DFT results

According to HSEsol, monoclinic Ru₂As₃P (#6) has a calculated band gap of 0.84 eV.
At the PBEsol level, tetragonal TiNbAs (#129) (at the lattice parameters of ScNbAs) shows a resistivity times mean free path, ρλ (along c) of 22.07 10⁻¹⁶ Ω m².
According to r²SCAN+D3(BJ)-ATM, orthorhombic Al₂PSb (#26) (ε_[001] = -1.2%, uniaxial) (remark: doubtful) has a mean electronic relative permittivity of 8.978 and a long-wavelength refractive index (mean over directions) of 2.996.
At the LDA level, monoclinic Sr₂MgZr₃N₆ (#12) shows a hole mass (harmonic mean over directions) of 0.427 m_e.
According to PBEsol, orthorhombic In₄AsSb₃ (#25) (+2% biaxial strain in (001), no Poisson relaxation) has a lowest optical phonon at the zone centre (negative if imaginary) of 39.41 cm⁻¹.
According to PET-OMAD-S (machine-learned potential), tetragonal Na₂AsH (#107) has a bulk modulus of 20 GPa.
According to PBEsol, trigonal SrMg₅P₄ (#164) has a hole mass (harmonic mean over directions) of 0.303 m_e, a shear modulus (Hill average) of 34.46 GPa, a Young's modulus (Hill average) of 86.97 GPa, an elastic constant C11 of 111.7 GPa and an elastic constant C12 of 49.33 GPa.
According to WC, orthorhombic Rb₂PdF₃Cl (#38) (sheared by +2.25% between the [001] and [010] axes) has a calculated band gap of 1.64 eV.
At the DSH level, orthorhombic Ti₂SnGeO₈ (#65) shows a calculated band gap of 4.03 eV.
At the r²SCAN level, rhombohedral In₂S₃ (#167) (biaxial ε∥ = +0.5%, (101̄0) plane) shows a volume of 22.4 Å³/atom. Experiment gives unstrained In2S3 (R-3c) a volume of 21.83 Å³/atom (diffraction).
At the r²SCAN+rVV10 level, monoclinic TiNbS₃Se (#8) shows a density of 4.362 g/cm³, a mean distance to the nearest neighbour of 2.454 Å, a lattice constant a of 13.27 Å, a lattice constant b of 3.415 Å, a lattice constant c of 5.929 Å and a β of the conventional cell of 116.5 °.
At the r²SCANh level, In3Ga2P5 (I-4m2) shows a calculated smallest direct gap of 1.761 eV.
According to LDA, CsRbCa2P2 (P4mm) has a hole mass (harmonic mean over directions) of 0.713 m_e.
At the HSE06 level, rhombohedral Ga₅P₄Sb (#160) (under 3 GPa) shows a calculated band gap of 0.69 eV.
At the r²SCAN level, Zr2ZnN (R-3m) shows a bulk modulus of 135 GPa.
According to AM05, cubic LiTiRhPb (#216) (ε_[001] = +1%, uniaxial) has a static permittivity of 36.3.
According to r²SCAN, MgCu2GeTe4 (I-42m) has a calculated band gap of 0.36 eV.
According to BEEF-vdW, tetragonal MoNi₃Al₂ (#123) has a volume of 12.5 Å³/atom.
At the PBEsol+DMFT level, rhombohedral Ti₂AlC (#160) shows a largest lasting moment of a d shell in the paramagnet of 0.044 μB, a largest instantaneous moment of a d shell of 1.570 μB and a mass enhancement of the quasiparticles of 1.127.
At the PET-MAD-S 1.6 (machine-learned potential) level, hexagonal BaCdOPo (#186) shows a volume of 29.0 Å³/atom.
At the PBEsol level, orthorhombic Zn₂Hf₂BiSb (#74) shows a calculated band gap of 0.00 eV.
According to r²SCAN, Zn2AsBr (P-4m2) has a calculated smallest direct gap of 1.677 eV.
At the LDA level, rhombohedral SiP (#166) shows a volume of 19.3 Å³/atom. Experiment gives SiP (Cmc21) a volume of 20.64 Å³/atom (293 K, diffraction).
At the rVV10 level, pyrophyllite dehydroxylate (Al₂Si₄O₁₁) shows a volume of 13.2 Å³/atom. As measured, Al2Si4O11 (P-1) has a volume of 13.06 Å³/atom (diffraction).